Simulation summary

Q: What does r²SCAN+rVV10 give for Gd2SbI2 in P-3m1, #164?
A: The quadrupole coupling size (Sb) is 13.9 MHz, the highest NQR line (Sb) is 4.18 MHz, the field gradient Vzz (I) is -0.34 ×10²¹ V/m², the field gradient's asymmetry (I) is 0.00, the quadrupole coupling size (I) is 5.58 MHz and the highest NQR line (I) is 1.67 MHz.

Q: What does DFT-r2SCAN give for Na4MgGe2S6 in C2, #5?
A: The volume is 21.3 Å³ per atom.

Q: What does DFT-r2SCAN give for SrAu4 in I4/mmm, #139?
A: The permittivity at 633 nm (ε1) is -2.3 and the permittivity at 633 nm (ε2) is 16.

Task: estimate the DFT-r2SCAN result for Sr2RhPtSn4 in Amm2.
Answer: electrons per atom (filled shells, Rh 4d) 8.6, band centre from the Fermi level (filled shells, Rh 4d) -2.36 eV, electrons per atom (filled shells, Pt 5d) 9.1, band centre from the Fermi level (filled shells, Pt 5d) -3.60 eV, electrons per atom (filled shells, Sn 5s) 1.5 and band centre from the Fermi level (filled shells, Sn 5s) -7.43 eV

Task: estimate the DFT-r2SCAN result for Nd4Re2O11 in P42/n, #86.
Answer: mean electron mass 17.00 electron masses

Task: estimate the DFT-r2SCAN result for CaReO4 in Pbcn, #60.
Answer: electron density of states mass 2.5 m_e, effective density of conduction states at 300 K 1e+20 per cm³, distance to the next conduction band of its spin 0.00 eV, distance to the conduction bottom of the other spin 0.22 eV, hole mass 3.8 m_e and hole density of states mass 5.5 m_e

Q: What does r²SCAN+rVV10 give for Ce4ZnSe3 in Pm-3m, #221?
A: The net moment is 0.29 μB per atom.

Q: What does DFT-r2SCAN give for Ru2MnGa in P4/mmm, #123?
A: The states at the Fermi level is 0.50 per eV per atom.

Task: estimate the DFT-r2SCAN result for K2SmTbO4 in P2/m, #10.
Answer: electron mass (at 12° from [10−1]) 0.66 m_e and electron mass (across that direction) 0.75 m_e

Task: estimate the r²SCAN+rVV10 result for Ba4TiAs4 in P-43n, #218.
Answer: volume 33.8 Å³ per atom
Experimentally, Ba4TiAs4 (P-43n) has a volume of 33.94 Å³/atom (diffraction).

Task: estimate the DFT-r2SCAN result for TlScSiS4 in P21/m.
Answer: calculated band gap 2.25 eV

Q: What does DFT-r2SCAN give for Mg3Ag2Ga3 in Cmcm, #63?
A: The reflectance (450 nm) is 72 %, the reflectance (550 nm) is 68 %, the reflectance (633 nm) is 66 % and the reflectance (650 nm) is 66 %.

Q: What does DFT-r2SCAN give for BaMgCu2 in R-3m, #166?
A: The wavelength (dip in reflectance) is 390 nm and the reflectance (dip in reflectance) is 39 %.

Task: estimate the DFT-r2SCAN result for CaThRh4 in F-43m.
Answer: unscreened plasma energy of free electrons 2.97 eV, lowest plasmon 10.10 eV, plasmonic quality −ε1/ε2 at 633 nm 0.56, sunlight absorbed by an opaque piece 36 %, daylight through a 10 nm film 25 % and mean interband ε2 from 800 to 2500 nm 62

Task: estimate the DFT-r2SCAN result for Ca5Pd4Zn in P4/mmm, #123.
Answer: width of hyperbolic range 0.00 eV and mean interband ε2 from 800 to 2500 nm 43

Task: estimate the DFT-r2SCAN result for La2MgPt3Ge4 in P-4m2, #115.
Answer: nearest neighbours (Pt–Ge) 2.50 Å, nearest neighbours (Mg–Ge) 2.65 Å and nearest neighbours (La–Ge) 3.31 Å

Q: What does r²SCAN+U give for YPu3O8 in R-3m, #166?
A: The unscreened plasma energy of free electrons is 1.12 eV, the lowest plasmon is 0.44 eV, the interband onset is 0.70 eV, the width of clear window above plasmon is 0.26 eV, the sunlight absorbed by an opaque piece is 81 % and the daylight through a 10 nm film is 73 %.

Q: What does r²SCAN+U give for Ba2MgMo4(P2O7)4 in P1, #1?
A: The mean electron mass is 18.00 electron masses.

Task: estimate the DFT-r2SCAN result for YAu2Zn5 in Immm, #71.
Answer: calculated band gap 0.00 eV

Task: estimate the DFT-r2SCAN result for Hf2NbRu3 in P4/mmm, #123.
Answer: interband ε2 (0.5 eV) 53, interband ε2 (0.75 eV) 45, interband ε2 (1 eV) 41, interband ε2 (1.25 eV) 28, interband ε2 (1.5 eV) 22 and interband ε2 (2 eV) 23

Q: What does DFT-r2SCAN give for LaZnAl3 in I-4m2, #119?
A: The field gradient Vzz (La) is 4.47 ×10²¹ V/m², the field gradient's asymmetry (La) is 0.00, the quadrupole coupling size (La) is 22.3 MHz, the highest NQR line (La) is 4.77 MHz, the field gradient Vzz (Zn) is -3.73 ×10²¹ V/m² and the field gradient's asymmetry (Zn) is 0.00.

Q: What does r²SCAN+rVV10 shifted to the HSE06 gap give for Rb2SeI2Cl4 in I4/m, #87?
A: The calculated onset above band gap is 0.34 eV, the onset of direct absorption at 10 per μm is 2.40 eV, the direct absorption at 589 nm is 0.00 per μm and the efficiency of an ideal solar cell 0.5 μm thick by direct absorption is 12.9 %.

Q: What does DFT-r2SCAN give for PtAl2 in Pnma?
A: The states at the Fermi level is 0.27 per eV per atom.

Task: estimate the DFT-r2SCAN result for Sc3RuGa2AlGe2 in Amm2, #38.
Answer: permittivity at 633 nm (ε1) 12 and permittivity at 633 nm (ε2) 20